Y2AgGa in P4/mmm, at 3 GPa by PBEsol => relative volume variation -3.687 %
cubic perovskite NiAgF3 in Pm-3m by PBEsol (remark: doubtful) => calculated density 6.298 g cm⁻³, ⟨d<sub>NN</sub>⟩ 2.107 Å, lattice parameter along the a axis 3.892 Å, average distance from the Ag site to its 12 nearest neighbors 2.752 Å; vs measured: a = 3.936 Å (powder)